DFT results

With HSE06, we obtain for ZrTiNi2Ge4 in P4mm (at 20 GPa) a N(E) within ~0.2 eV of EF of 0.420 states/eV per atom. With SevenNet-l3i5 (machine-learned potential), we obtain for In5NP3As in Imm2 (remark: without LO-TO splitting) a highest Γ-point phonon frequency of 387 cm-1. With LDA, we obtain for Cs2SeF2Br4 in I4/mmm an average electron effective mass of 0.46 mₑ. Calculations on VNb in P4/nmm with MACE-MPA-0 (machine-learned potential) yield a volume per atom of 15.8 Å^3/atom. Calculations on TiSn3O8 in C222 with HSE06 yield a calculated E_gap of 4.52 eV. Calculations on LiAg2Si in Fm-3m with AM05 yield a formation energy of -0.15 eV per atom. With r2SCAN, we obtain for Tl2MoCl6 in Fm-3m a calculated density of 4.979 g/cm³, an average nearest-neighbour interatomic distance of 2.628 angstrom, a cell length a of 9.855 angstrom and a mean distance between the molybdenum site and the 6 closest atoms of 2.382 angstrom. In experiments on Tl2MoCl6 (Fm-3m), a = 9.84 Å (K2PtCl6 type). With r2SCAN, we obtain for CoPdSi in F-43m a calculated density of 7.896 g/cm³, an average nearest-neighbour interatomic distance of 2.364 angstrom, a cell length a of 5.459 angstrom and a mean distance between the cobalt site and the 4 closest atoms of 2.364 angstrom. Calculations on LiYAuIn in F-43m with LDA (remark: doubtful: the gap is so narrow that the bands may be inverted) yield an average electron effective mass of 0.52 mₑ. With PBEsol+DMFT, we obtain for TiTa2CN2 in P-3m1 a largest lasting magnetic moment of any d shell in the paramagnetic regime of 0.130 Bohr magnetons, a maximum instantaneous local moment of a d shell of 1.430 Bohr magnetons and a quasiparticle mass renormalization of 1.112. Calculations on Nb3Co in Fm-3m with MACE-MPA-0 (machine-learned potential) yield a volume per atom of 16.2 Å^3/atom. With r2SCAN, we obtain for BaZnO2 in Cmcm (at 5 GPa) an average κL at 300 K of 6.557 W/(m·K) and an average lattice thermal conductivity of the isotopically pure crystal at 300 K of 6.610 W/(m·K). Calculations on Nb2V2CN3 in P3m1 with r2SCAN+SOC yield a N(E) within ~0.2 eV of EF of 0.507 states/eV per atom. With r2SCAN+D3(BJ), we obtain for Hg2AsI2 in P-1 (at 8 GPa) a cell length a of 6.454 angstrom, a b of 6.952 angstrom, a c of 7.149 angstrom, a calculated density of 9.033 g/cm³, an average nearest-neighbour interatomic distance of 2.572 angstrom and a shortest bond length from I to its first coordination sphere of 2.725 angstrom. With r2SCAN+D3(BJ), we obtain for wurtzite GaP in P63mc a static dielectric constant κ of 11.0. As measured, GaP (F-43m) has a static permittivity of 11.2 (300 K). Calculations on In4GaP2Sb3 in R3m with PBEsol yield a compression modulus of 51 GPa. Calculations on GeZr2O6 in Cm with r2SCAN+D3(BJ) yield an average electron effective mass of 0.75 mₑ. With LDA, we obtain for altaite (PbTe) an optical birefringence (extraordinary minus ordinary) of 0.000. With HSE06, we obtain for In in I4/mmm (+0.8% uniaxial strain along [110]) a N(E) within ~0.2 eV of EF of 0.371 states/eV per atom and a Fermi-surface average of vF of 18.01 10⁵ m/s. With HSE06, we obtain for HgZnTe2 in P-4m2 (-1.5% biaxial strain in the (001) plane) a calculated smallest direct gap of 0.901 eV. With HSE06, we obtain for Cu2ZnIn2Se2S3 in Cm a volume per atom of 22.5 Å^3/atom. Calculations on Ti4CP2N in P-3m1 with r2SCAN yield a N(E) within ~0.2 eV of EF of 0.428 states/eV per atom. Calculations on TiNbSe4 in P2/m with r2SCAN+D3(BJ) yield a cell length a of 6.082 angstrom, a b of 3.504 angstrom, a c of 6.145 angstrom, a calculated density of 5.790 g/cm³, an average nearest-neighbour interatomic distance of 2.560 angstrom and a conventional-cell β of 90.03 deg. Calculations on NaO2Cl in C2/c (-0.5% uniaxial strain along [001]) with r2SCAN+D3(BJ) yield a lowest optical-branch frequency at the BZ center (negative for an imaginary mode) of 81.53 cm-1, a direction-averaged optical dielectric constant of 2.602 and a n∞ (orientational average) of 1.613. Calculations on Sc6Co2Ni3Pt in I4mm with PBEsol yield a compression modulus of 127 GPa. With r2SCAN, we obtain for Ca2MgNSb in P4/mmm a calculated density of 3.842 g/cm³, an average nearest-neighbour interatomic distance of 2.496 angstrom, a cell length a of 4.912 angstrom, a c of 4.303 angstrom and a mean distance between the antimony site and the 12 closest atoms of 3.334 angstrom. Calculations on CdPb2S3 in Immm with r2SCAN (remark: without LO-TO splitting) yield a highest Γ-point phonon frequency of 235 cm-1. Calculations on A-type Y2O3 with rVV10 (remark: without LO-TO splitting) yield a highest Γ-point phonon frequency of 491 cm-1. In experiments on Y2O3 (Ia-3), the highest zone-centre phonon is 592 cm⁻¹ (powder, Raman). Calculations on TaCu in P-6m2 with r2SCAN+D3(BJ)-ATM yield a volume per atom of 15.1 Å^3/atom. With r2SCAN+D4, we obtain for K3AlP2 in Ibam (+2.4% biaxial strain in the (001) plane) a lowest optical-branch frequency at the BZ center (negative for an imaginary mode) of 62.77 cm-1. With PET-OMat-S (machine-learned potential), we obtain for CaFeO2 in C2/m a max. Γ phonon freq. (computed cell) of 585.4 cm-1. Calculations on ordered Hf0.5Zr0.5Mo2 in F-43m with PBEsol yield a calculated E_gap of 0.00 eV.